{"compound": "ordered Mg0.5Zn0.5O", "space_group": "R-3m", "experimental value": "Mg0.5Zn0.5O (alloy, P63mc): band gap = 4.5 eV (film)", "method": "G0W0 with spin-orbit coupling", "theoretical band gap Eg [eV]": 5.28}
{"compound": "Ga12In11Ge2P23", "space_group": "P3m1", "method": "HSE06", "theoretical band gap Eg [eV]": 1.20}
{"compound": "Ga6Li3N7", "space_group": "R-3m", "method": "HSE06", "theoretical band gap Eg [eV]": 2.41}
{"compound": "CuErO2", "space_group": "I41/amd", "method": "HSE06", "remark": "4f levels left out", "theoretical band gap Eg [eV]": 1.33}
{"compound": "Ga12La5SrBa2", "space_group": "R-3m", "method": "r2SCAN+rVV10", "theoretical band gap Eg [eV]": 0.00}
{"compound": "Al5Hf17Y4Ca6Sr2Te12", "space_group": "I4/mmm", "method": "r2SCAN", "theoretical band gap Eg [eV]": 0.00}
{"compound": "CrTlTe2", "space_group": "R-3m", "method": "r2SCAN+rVV10", "theoretical band gap Eg [eV]": 0.00}
{"compound": "AuAsS2", "space_group": "R-3", "method": "r2SCAN+rVV10", "theoretical band gap Eg [eV]": 0.65}
{"compound": "Hf7O8N4", "space_group": "P-1", "method": "HSE06", "theoretical band gap Eg [eV]": 3.94}
{"compound": "W2HfO8", "space_group": "P213", "method": "HSE06", "theoretical band gap Eg [eV]": 5.52}
{"compound": "In4Rh5Ca", "space_group": "C2/m", "method": "PBEsol", "theoretical band gap Eg [eV]": 0.00}
{"compound": "gahnite (Al2ZnO4)", "method": "HSE06", "theoretical band gap Eg [eV]": 5.99}
{"compound": "Ca3GeSi2O9", "space_group": "P-1", "method": "HSE06", "theoretical band gap Eg [eV]": 6.26}
{"compound": "rhombohedral CsGeCl3", "method": "r2SCAN+rVV10", "theoretical band gap Eg [eV]": 1.99}
{"compound": "Cu2MgTiO4", "space_group": "C2/c", "method": "HSE06", "theoretical band gap Eg [eV]": 2.74}
{"compound": "SbSF", "space_group": "Pna21", "method": "r2SCAN+rVV10", "theoretical band gap Eg [eV]": 1.82}
{"compound": "TcBiO5", "space_group": "P-1", "method": "HSE06", "theoretical band gap Eg [eV]": 2.58}
{"compound": "Bi11Sc12SbO36", "space_group": "P1", "method": "HSE06", "theoretical band gap Eg [eV]": 3.70}
{"compound": "Ag4O2N2S", "space_group": "Pna21", "system": "start: r²SCAN", "method": "GW (G₀W₀@r2SCAN)", "theoretical band gap Eg [eV]": 2.20}
{"compound": "Os5MnHf6", "space_group": "Immm", "method": "r2SCAN", "theoretical band gap Eg [eV]": 0.00}
{"compound": "ZnMg2P2", "space_group": "I-42d", "method": "HSE06 with spin-orbit coupling", "theoretical band gap Eg [eV]": 1.86}
{"compound": "InSeCl", "space_group": "P21/c", "method": "HSE06", "theoretical band gap Eg [eV]": 2.90}
{"compound": "Al3BC3", "space_group": "R3c", "method": "HSE06 with spin-orbit coupling", "theoretical band gap Eg [eV]": 1.86}
{"compound": "SnNa2Se2", "space_group": "P2/c", "method": "r2SCAN", "theoretical band gap Eg [eV]": 1.25}